Calculated properties

## Ge2VSbTe5 (P3m1), +1.6% biaxial strain in the (0001) plane
rev-vdW-DF2 results
a-axis lattice constant: 4.226 Å
lattice parameter c: 16.44 Å
mass per unit volume: 6.241 g/cc
average nearest-neighbour interatomic distance: 2.894 Å
distance from tellurium to the closest atom in its first coordination shell: 2.774 Å
largest Te–ligand distance in the first coordination shell: 3.101 Å

## Mo2Pt4NiSi5 (Pm, #6), uniaxial strain ε = +2% along [001]
r²SCAN results
average volume per atom: 15 Å3/atom

## SnCdO2 (P4mm, #99)
r2SCAN+D3(BJ) results
CBM effective mass: 0.37 m₀

## InSb (Pa-3)
GGA-PBEsol results
average volume per atom: 31 Å3/atom
experiment: InSb (F-43m): volume 33.85 Å³/atom (diffraction)

## TaNb3N4 (P3m1), at 3 GPa
r²SCAN results
density of states N(E) averaged over approximately E_F ± 0.2 eV: 0.502 states/eV per atom

## K2TlIn (F-43m, #216)
PBE+D3(BJ) results
elastic stiffness coefficient c44: 11.53 GPa
Poisson's ratio (Voigt–Reuss–Hill average): 0.250
longitudinal sound speed in the polycrystalline material: 2.390 km/s
transverse wave speed c_T in a polycrystalline solid: 1.380 km/s
Debye temperature from elastic wave velocities: 143.8 K

## β-BiI, uniaxial strain ε = +1.5% along [100]
PBE+D3(BJ) results
average volume per atom: 40 Å3/atom
experiment: unstrained BiI (C2/m): volume 39.78 Å³/atom (diffraction)

## InB2N3 (R32, #155)
rVV10 results
average volume per atom: 14 Å3/atom

## CsTlCl3 (Fm-3m, #225)
r²SCAN results
a-axis lattice constant: 11.16 Å
mass per unit volume: 4.240 g/cc
average nearest-neighbour interatomic distance: 2.912 Å
distance from cesium to the closest atom in its first coordination shell: 3.950 Å
largest Cs–ligand distance in the first coordination shell: 3.950 Å

## L12 MnPt3 (Pm-3m, #221), AFM, alternating (111) planes
GGA-PBEsol results
mass per unit volume: 18.25 g/cc
average nearest-neighbour interatomic distance: 2.741 Å

## SnPt3SSe7 (P3m1, #156), (0001)-plane biaxial strain: +1.6%
GFN1-xTB (tight binding) results
calculated bandgap energy: 0.0 eV

## B4N3P (Cm, #8), (001)-plane biaxial strain: +1.5%
optB88-vdW results
calculated lowest direct band-gap energy E_dir: 2.287 eV

## Pt2GeSi (Pmc21, #26), under biaxial strain of +2% in the (001) plane, other dimensions fixed
GGA-PBE results
average nearest-neighbour interatomic distance: 2.463 Å
distance from platinum to the closest atom in its first coordination shell: 2.411 Å
largest Pt–ligand distance in the first coordination shell: 3.058 Å

## Ga6PAs5 (P3m1, #156)
MACE-MPA-0 (machine-learned potential) results
lowest optical phonon frequency at Γ (imaginary shown as negative): 37.16 1/cm

## WMo3N2 (C2/m)
DFT-LDA results
density of states N(E) averaged over approximately E_F ± 0.4 eV: 0.562 states/eV per atom

## Pr2Ta2O9 (C2/m, #12)
GGA-PBEsol results
magnetic moment: 0.2 μB per atom

## Sn2S3Se (Imm2, #44), uniaxial strain ε = -1.2% along [100]
HSE06@PBE results
calculated bandgap energy: 1.3 eV

## Zr2HfC3 (I4/mmm, #139)
r²SCAN results
calculated bandgap energy: 0.0 eV

## GdAu2Ga2 (P4/nmm, #129)
PBE+U results
average volume per atom: 20 Å3/atom

## CuGaSSe (Pmm2, #25)
GGA-PBE results
mass per unit volume: 4.817 g/cc
average nearest-neighbour interatomic distance: 2.353 Å

## MgS (P63mc), +1% biaxial strain in the (0001) plane
GGA-PBEsol results
a-axis lattice constant: 4.043 Å
lattice parameter c: 25.79 Å
mass per unit volume: 2.051 g/cc
average nearest-neighbour interatomic distance: 2.452 Å
distance from magnesium to the closest atom in its first coordination shell: 2.445 Å
largest Mg–ligand distance in the first coordination shell: 2.460 Å
experiment: unstrained MgS (cubic, Fm-3m): density 2.68 g/cm³ (theoretical density)

## ε-CoSi
SevenNet-0 (machine-learned potential) results
remark: without LO-TO splitting
highest Γ-point phonon frequency: 420 1/cm
experiment: highest zone-centre phonon 420 cm⁻¹ (single crystal, infrared reflectivity)

## inverse spinel MgGa2O4 (Imma, #74), uniaxial strain ε = +2.25% along [001]
GGA-PBEsol results
average volume per atom: 10 Å3/atom

## Pb2NbTiO6 (P4mm)
GGA-PBE results
average volume per atom: 13 Å3/atom

## W2MoO9 (Cmmm)
GGA-PBEsol results
largest W–ligand distance in the first coordination shell: 1.908 Å

## Pb2ZrTiO6 (R3m, #160)
GGA-PBEsol results
average volume per atom: 13 Å3/atom

## ZrTiSiGe (Pm, #6), under 4 GPa
GGA-PBEsol results
density of states N(E) averaged over approximately E_F ± 0.2 eV: 0.521 states/eV per atom

## In7GaAs8 (Pm)
DFT-LDA results
distance from indium to the closest atom in its first coordination shell: 2.593 Å
largest In–ligand distance in the first coordination shell: 2.650 Å

## Hf2Si3C3Sn2 (R3m, #160), cell parameters taken from Ge2Si3C3Sn2
rVV10 results
density of states N(E) averaged over approximately E_F ± 0.2 eV: 0.267 states/eV per atom

## alpha-quartz SiO2, (0001)-plane biaxial strain: +2%
HSE results
calculated bandgap energy: 7.4 eV
experiment: unstrained SiO2 (α-quartz, P3121): band gap 8.9 eV

## Mg4Sb2Se (P4/mmm, #123)
r²SCAN results
density of states N(E) averaged over approximately E_F ± 0.2 eV: 0.358 states/eV per atom

## InAuO (Cmme, #67)
GGA-PBEsol results
density of states N(E) averaged over approximately E_F ± 0.2 eV: 0.094 states/eV per atom